Simulation summary

Task: estimate the DFT-HSE06 result for rhombohedral RbI (rubidium iodide) (R3m).
Answer: atomic volume 52 Å³/atom
In the lab, RbI (Fm-3m) shows a volume of 49.47 Å³/atom (diffraction).

Q: What does AK13 give for tetragonal Hf2FePtSb2 (I-42d)?
A: The calculated direct gap E_g,dir is 1.419 eV.

Task: estimate the rSCAN result for monoclinic Nb2MoWSe8 (Pm) (-2% biaxial strain in the (001) plane) (remark: doubtful: the cells may differ in a second way, such as a distortion that only some of them made, so their differences needn't come from the stated change).
Answer: DOS within ~0.4 eV of E_F 0.401 states/eV per atom

Task: estimate the LDA (VWN) result for monoclinic Zr2Ta2NbCo (C2/m) (remark: doubtful: the average over energy may be far from the value at the Fermi level itself, and can even change the other way).
Answer: DOS within ~0.2 eV of E_F 0.814 states/eV per atom

Q: What does SevenNet-l3i5 (machine-learned potential) give for tetragonal PdTl6 (P4/mmm)?
A: The bulk elastic modulus is 29 GPa.

Task: estimate the DFT-r2SCAN result for trigonal Pb4Sn2Se5Te (P3m1) (at 4 GPa) (remark: doubtful: the gap is so narrow that the bands may be crossed or inverted).
Answer: calculated bandgap 0.1 eV

Task: estimate the PET-OMat-S (machine-learned potential) result for cubic CsNbCl6 (caesium hexachloroniobate(V)) (F-43m).
Answer: minimum optical phonon frequency ω_min at the Γ point (imaginary modes negative) 26.40 1/cm

Task: estimate the DFT-r2SCAN result for tetragonal La4Ni6Rh2SiGe7 (I-42m).
Answer: atomic volume 17 Å³/atom

Task: estimate the DFT-HSE06 result for orthorhombic MnCo3Pd (Imm2) (-1.2% biaxial strain in the (010) plane).
Answer: calculated bandgap 0.0 eV

Task: estimate the DFT-HSE06 result for H4Pb2CuO4I2 (P4mm).
Answer: maximum site-projected spin moment 0.730 Bohr magnetons and median photon energy of the optical transitions 8.326 eV

Task: estimate the DFT-PBEsol result for Cu3ZnAl2 (Imma) (-1.2% biaxial strain in the (001) plane).
Answer: atomic volume 13 Å³/atom

Q: What does DFT-PBEsol give for cubic FeNi3S4 (P-43m) (+2% biaxial strain in the (001) plane)?
A: The DOS within ~0.2 eV of E_F is 0.578 states/eV per atom, the spin polarisation of the electronic states near the Fermi level is 45.69 %, the maximum site-projected spin moment is 0.803 Bohr magnetons, the magnetocrystalline anisotropy energy E_MCA (positive favors an easy axis) is -0.003 meV per atom, the MAE density (easy axis if positive) is -0.026 MJ/m³ and the orbital moment m_orb of the most strongly magnetic element is -0.007 Bohr magnetons.

Q: What does SCAN give for AgCu3 (C2/m) (+2.4% biaxial strain in the (001) plane)?
A: The calculated bandgap is 0.0 eV.

Task: estimate the DFT (LDA) result for rhombohedral YInF6 (R-3) (remark: doubtful: it relaxed to a cell whose proportions differ from the given one's by over 8%).
Answer: electron effective mass 0.61 m_e

Task: estimate the DFT-PBEsol result for tetragonal CaCo2Ga2 (I4/mmm) (on the lattice of CaCo2Si2).
Answer: DOS within ~0.2 eV of E_F 0.691 states/eV per atom

Q: What does MS1 give for TiGe (P213)?
A: The atomic volume is 16 Å³/atom.

Q: What does WC give for Cu3Au-type VPt3 (+3% biaxial strain in the (001) plane)?
A: The DOS within ~0.2 eV of E_F is 1.106 states/eV per atom, the spin polarisation of the electronic states near the Fermi level is 74.24 % and the maximum site-projected spin moment is 1.360 Bohr magnetons.
When unstrained VPt3 (phase not stated) is measured, the ordered moment is 1 μB (for V, 1.7 K, atomically ordered).

Q: What does DFT-PBEsol give for rhombohedral Y3InAlN5 (R3m) (on the lattice of Sc3InAlN5)?
A: The calculated direct gap E_g,dir is 0.913 eV.

Q: What does DFT-PBEsol give for orthorhombic SnGe2Pb2 (Imm2)?
A: The atomic volume is 32 Å³/atom.

Q: What does SevenNet-l3i5 (machine-learned potential) give for NbMoInC (P-3m1)?
A: The Hill shear modulus is 57.97 GPa, the modulus of elasticity (Hill average) is 155.4 GPa, the c11 is 223.7 GPa, the c12 is 102.0 GPa, the c13 is 138.4 GPa and the c33 is 275.7 GPa.

Task: estimate the DFT-HSE06 result for orthorhombic Y3Si5N9O (Pbcm).
Answer: calculated direct gap E_g,dir 4.341 eV

Q: What does DFT-PBEsol give for monoclinic MgZnTe2O8 (P2)?
A: The ε(0) is 12.

Q: What does HISS give for rock-salt gallium monotelluride (at 6 GPa)?
A: The atomic volume is 23 Å³/atom.
In the lab, GaTe (C2/m) at ambient pressure shows a volume of 29.94 Å³/atom (diffraction).

Q: What does DFT-r2SCAN give for tetragonal Pt7Ni (I4/mmm) (remark: not the ground state)?
A: The DOS within ~0.4 eV of E_F is 1.340 states/eV per atom, the highest zone-center phonon frequency of the computed cell is 207.4 1/cm and the maximum site-projected spin moment is 1.090 Bohr magnetons.